How well do first-principles methods describe GdOs2 (P63/mmc)?

Volume: calculated: GGA-PBEsol 17.68 Å³/atom; MACE-MPA-0 (machine-learned potential) 18.3 Å³/atom; GGA-PBE 18.31 Å³/atom; r²SCAN 18.09 Å³/atom | measured: 18.05 Å³/atom (diffraction)
Lattice constant a: calculated: GGA-PBEsol 5.257 Å | measured: 5.319 Å
Lattice constant c: calculated: GGA-PBEsol 8.866 Å | measured: 8.838 Å (MgZn2 type (C14))
Net moment: calculated: PBEsol+SOC 2.275 μB/atom; r²SCAN 2.217 μB/atom; GGA-PBE 2.27 μB/atom; GGA-PBEsol 2.295 μB/atom | measured: 2.23 μB (saturation moment per atom, MgZn2 type, 0 K); 2.24 μB (saturation moment per atom)